Task: estimate the DFT (r2SCAN) result for Sc3Zr3MnSb2 in P-62m (at 1 GPa).
Answer: electronic density of states near the Fermi level (within about 0.2 eV) 0.864 states/eV per atom, spin polarization near the Fermi level 29.64 % and largest on-site spin moment 2.240 μ_B

Task: estimate the DFT (PBEsol) result for AgCu2SbSe4 in I-42m.
Answer: B_0 64 GPa

Task: estimate the DFT (PBEsol) result for ZrTaW2C4 in C2/m (at 3 GPa).
Answer: electronic density of states near the Fermi level (within about 0.2 eV) 0.242 states/eV per atom

Task: estimate the DFT (r2SCAN) result for LaY2B6 in R-3m (ε_biax = +1% in the (0001) plane).
Answer: volume 13.1 Å³/atom

Task: estimate the DFT (PBEsol) result for V2Cr4C3N3 in P3m1.
Answer: ΔH_f -0.57 eV/atom

Task: estimate the MACE-MPA-0 (machine-learned potential) result for LaYO3 in Imma.
Answer: volume 15.8 Å³/atom

Task: estimate the hybrid DFT (HSE06) result for Ta3NbSn2O12 in P1.
Answer: calculated band gap E_g 2.93 eV

Task: estimate the PBEsol+D3(BJ) result for CsLaSn2O6 in P4/mmm.
Answer: calculated minimum direct band gap 1.306 eV

Task: estimate the DFT (PBEsol) result for Mg14Si5O24 in Pbam (ε_biax = -1% in the (001) plane).
Answer: strain energy 2.045 meV per atom and average in-plane stress (σ_xx + σ_yy)/2 (tensile > 0) -3.384 GPa

Task: estimate the DFT (r2SCAN) result for CaBi2SnO6 in R3.
Answer: cell parameter a 5.894 Å, lattice parameter c 14.80 Å, theoretical density 7.526 g/cm3 and average distance from each atom to its closest neighbor 2.150 Å

Q: What does DFT (r2SCAN) give for Li8SnGeO8 in Amm2 (shear strain of +1.5% between the [010] and [001] directions)?
A: The onset of the high-absorption region (α ≥ 10/μm) is 4.602 eV, the R(589 nm) is 7.712 %, the optical constant n at 589 nm is 1.769, the imaginary refractive index (589 nm) is 0.000, the optical constant n at 193 nm is 1.905 and the imaginary refractive index (193 nm) is 0.315.

Q: What does hybrid DFT (HSE06) give for BaPbSnO4 in Cmc21?
A: The calculated minimum direct band gap is 4.432 eV.

Q: What does SevenNet-0 (machine-learned potential) give for TaVCN in R-3m?
A: The B_0 is 242 GPa.

Q: What does DFT (PBEsol) give for Pb2Zn2SSe3 in R3m (remark: doubtful)?
A: The relative permittivity ε_r (electronic contribution, averaged over directions) is 9.252 and the directionally averaged long-wavelength refractive index is 3.042.

Q: What does DFT (PBEsol) give for Sr2CuF6 in Cmce?
A: The cell parameter a is 16.35 Å, the cell length b is 5.712 Å, the lattice parameter c is 5.708 Å, the theoretical density is 4.395 g/cm3 and the average distance from each atom to its closest neighbor is 2.148 Å.
When Sr2CuF6 (Cmce) is measured, a = 16.446, b = 5.708, c = 5.708 Å (diffraction, on the paper's own axes). When Sr2CuF6 (P-4b2) is measured, the density is 4.36 g/cm³ (X-ray density, X-ray powder diffraction).

Task: estimate the DFT (PBEsol) result for Mg5VO6 in C2/m.
Answer: Voigt–Reuss–Hill shear modulus 120.4 GPa, Young's modulus (Voigt–Reuss–Hill average) 291.5 GPa, largest on-site spin moment 2.540 μ_B, Voigt-Reuss-Hill Poisson ratio ν_VRH 0.210, aggregate compressional wave velocity V_P 9.116 km s⁻¹ and S-wave velocity of the polycrystalline material 5.521 km s⁻¹

Q: What does DFT-LDA give for CuIn3 in Pm-3m?
A: The electronic density of states near the Fermi level (within about 0.2 eV) is 0.437 states/eV per atom and the mean carrier speed at the Fermi energy is 12.71 10⁵ m/s.

Q: What does DFT (PBEsol) give for ZnPb3Se2Te2 in R3m?
A: The volume is 28.2 Å³/atom.

Q: What does Hartree-Fock give for SnGeSeTe in R3m (+3% uniaxial strain along [0001])?
A: The calculated band gap E_g is 3.68 eV.

Task: estimate the DFT (PBEsol) result for RuCo4Cu4 in I4/mmm.
Answer: volume 11.2 Å³/atom

Q: What does DFT (PBEsol) give for In2Ga2P3As in Pm (-0.75% biaxial strain in the (001) plane) (remark: doubtful: the gap is so narrow that the bands may be inverted)?
A: The reciprocal of the direction-averaged inverse hole effective mass is 0.108 m₀.

Task: estimate the PBEsol+DMFT result for Y2Mo2O7 pyrochlore (at 15 gigapascals).
Answer: largest paramagnetic-state d-shell local moment at long times 1.554 μ_B and max. d-shell μ_inst 2.097 μ_B

Task: estimate the DFT (r2SCAN) result for RbKCu2H4 in F-43m.
Answer: ΔH_f -0.14 eV/atom

Q: What does SCAN give for MnFeCo3Pd3 in P4mm (on the lattice of MnFeCo3Ni3)?
A: The electronic density of states near the Fermi level (within about 0.2 eV) is 0.623 states/eV per atom, the spin polarization near the Fermi level is -13.12 % and the largest on-site spin moment is 3.180 μ_B.

Task: estimate the hybrid DFT (HSE06) result for Ta2Nb3Au in Cmmm.
Answer: electronic density of states near the Fermi level (within about 0.2 eV) 0.758 states/eV per atom, Voigt–Reuss–Hill shear modulus 56.83 GPa, Young's modulus (Voigt–Reuss–Hill average) 155.3 GPa, Voigt-Reuss-Hill Poisson ratio ν_VRH 0.366, aggregate compressional wave velocity V_P 4.534 km s⁻¹ and S-wave velocity of the polycrystalline material 2.083 km s⁻¹

Q: What does r2SCAN+D3(BJ) give for Sn5SSe5Te4 in P3m1 (ε_biax = -1% in the (0001) plane)?
A: The cell parameter a is 3.879 Å, the lattice parameter c is 32.34 Å, the theoretical density is 6.034 g/cm3, the average distance from each atom to its closest neighbor is 2.775 Å, the minimum distance from Te to its nearest neighbors is 2.895 Å and the first-shell Te bond distance (max.) is 2.902 Å.

Task: estimate the PET-OMat-S (machine-learned potential) result for BaCaCuZn4Ge3 in P-4m2 (-3% biaxial strain in the (001) plane).
Answer: strain energy 7.816 meV per atom and average in-plane stress (σ_xx + σ_yy)/2 (tensile > 0) -2.256 GPa

Task: estimate the SevenNet-0 (machine-learned potential) result for Mg4Zr4NiPd7 in Cm.
Answer: Voigt–Reuss–Hill shear modulus 29.20 GPa, Young's modulus (Voigt–Reuss–Hill average) 80.92 GPa, Voigt-Reuss-Hill Poisson ratio ν_VRH 0.386, aggregate compressional wave velocity V_P 4.647 km s⁻¹, S-wave velocity of the polycrystalline material 2.006 km s⁻¹ and Debye temperature Θ_D from the average sound velocity 257.0 K

Task: estimate the MACE-MPA-0 (machine-learned potential) result for CoNi3Se4 in P-43m (remark: without LO-TO splitting).
Answer: maximum zone-center phonon frequency (no LO-TO splitting) 240 cm⁻¹

Task: estimate the mBJ result for BeSiSb2 in Aem2.
Answer: reciprocal of the direction-averaged inverse hole effective mass 0.225 m₀

Q: What does MS-PBEl give for Ga2Te5 in I4/m?
A: The m_e* is 0.20 m₀.

Q: What does DFT-LDA give for Sr2CaRuO6 in I4/m?
A: The volume is 12.9 Å³/atom.